MoRu5 in P-6m2; LDA; density of states within about 0.4 eV of the Fermi level: 0.927 states/eV per atom
TiNbCu in P4/nmm; r²SCAN+D3(BJ); density of states within about 0.4 eV of the Fermi level: 0.818 states/eV per atom
Nb2CuZn3 in P63/mmc, (10-10) face, 8.7 Å film; PBEsol; work function: 3.9 eV
Fe3Co2Ni5 in P3m1, Zn substituting for Co (next to 6 Co and 6 Ni), 25% Zn; PBEsol; density of states within about 0.4 eV of the Fermi level: 1.279 states/eV per atom; spin polarisation near the Fermi level: -26.44 %; net spin moment of the cell: 24.13 μB; largest spin moment on one atom: 2.389 μB
Sn3Ge4Si5 in P1; HSE06; density of states within about 0.4 eV of the Fermi level: 0.038 states/eV per atom
TiRh2Pd in P4/mmm, neutral Ti-on-Pd antisite, 32-atom cell; r²SCAN+SOC; density of states within about 0.4 eV of the Fermi level: 0.745 states/eV per atom
La5P4As in Immm, (100) face, 8.5 Å film; r²SCAN+SOC (remark: doubtful: it includes the strain energy of another functional's geometry); surface energy: 1.2 J/m2
GaNbO4 in C2/m; PBEsol; computed widest gap near the Fermi level: 3.609 eV; computed gap between filled and empty levels: 3.609 eV
MgAgCuIn in F-43m, Zn substituting for In, 1 in 8; TM; density of states within about 0.4 eV of the Fermi level: 0.227 states/eV per atom
N5S5Cl in C2/c, Se substituting for Cl, 1 in 4; PBEsol+D3; net spin moment of the cell: 1 μB; largest spin moment on one atom: 0.640 μB
La2ZnO4 in P-1, As(O) (site 4 of 4), 1 in 16; HSE06; substitution energy: 4.3 eV
D03 Mg3Y in Fm-3m, v(Y)^{×}, 32-atom cell, Y-rich; LDA (remark: doubtful: it includes the strain energy of another functional's geometry); defect formation energy: 0.8 eV
LiNbO3-type ZnGeO3 in R3c, Ga(Zn), 1 in 8; LDA (remark: doubtful: it includes the strain energy of another functional's geometry); substitution energy: 0.4 eV
MgZrSb2 in P-3m1; PBEsol (remark: without LO-TO splitting); top optical phonon: 245 cm-1
LiZrCuAu3 in R3m; LDA; density of states within about 0.4 eV of the Fermi level: 0.605 states/eV per atom
MgSc3Ir2 in P4/mmm; r2SCAN; lattice constant a: 3.128 Å; lattice constant c: 11.89 Å; density: 7.759 g/cm³; mean distance to the nearest neighbour: 2.815 Å; shortest distance between two atoms: 2.741 Å
BeCdSe2 in Pmn21, (100) surface, 11.7 Å film; PET-MAD-S 1.6 (machine-learned potential); surface energy: 0.3 J/m2
MgYZn2In in F222; PBEsol; energy of formation: -0.3 eV/atom
Co2PtSi2 in P4/mbm, (100) surface, 9.9 Å film; PBEsol; work function: 4.9 eV
Li2ZrO3 in Cmmm, (010) surface, 19.0 Å film; MVS; computed band gap: 4.4 eV; vs experiment: bulk Li2ZrO3 (C2/c): smallest direct gap = 5.5 eV (powder, UV-vis diffuse reflectance)
MoWPd4 in Pmmn; PET-OMat-S (machine-learned potential); shear modulus (Hill average): 89.10 GPa; Young's modulus (Hill average): 234.2 GPa; highest zone-centre vibration of the computed cell: 214.2 cm⁻¹; Poisson's ratio (Hill average): 0.314; longitudinal speed of sound in a polycrystal: 5.049 km/s; transverse speed of sound in a polycrystal: 2.628 km/s
YInAlN3 in P21, neutral Al vacancy, 36-atom cell; PBEsol; net spin moment of the cell: 3 μB; largest spin moment on one atom: 0.542 μB
Rh4NiZn in C2/m, (010) face, 7.9 Å film; r²SCAN+rVV10; density of states within about 0.2 eV of the Fermi level: 1.537 states/eV per atom
MgGeP2 in I-42d, W(Mg), 12.5% W; HSE06 (remark: doubtful); computed widest gap near the Fermi level: 0.799 eV; vs experiment: undoped MgGeP2 (sphalerite, F-43m): band gap = 2.0 eV
ScVSb in Pnma, (001) face, 12.6 Å film; HSE06 (remark: doubtful: it includes the strain energy of another functional's geometry); surface energy: 1.7 J/m2
Sc4Cu2GaAl in R-3m, v(Al)^{×}, 32-atom cell; r2SCAN; density of states within about 0.4 eV of the Fermi level: 0.753 states/eV per atom
ScAg2InO4 in P-3m1, (10-10) face, 11.2 Å film; PBEsol; surface energy: 0.7 J/m2
Sc5Ag4Zn in P4/mmm; r2SCAN; lattice constant a: 3.404 Å; lattice constant c: 16.96 Å; density: 6.100 g/cm³; mean distance to the nearest neighbour: 2.935 Å; shortest distance between two atoms: 2.898 Å
BaPd6Si4 in P-6m2, In substituting for Si (8-fold site), 1 in 12; r²SCAN+SOC; density of states within about 0.4 eV of the Fermi level: 0.386 states/eV per atom
Ti2MnSeS5 in Cm; r2SCAN; net moment: 0.3 μB/atom
Pt3TeS4Se, v(S)^{×} (site 2 of 2) in a sheet, 36-atom cell, from the pure elements; HSE06; defect formation energy: 1.9 eV
rock-salt ScS in Fm-3m, As substituting for Sc, 1 in 16; r2SCAN; density of states within about 0.4 eV of the Fermi level: 0.635 states/eV per atom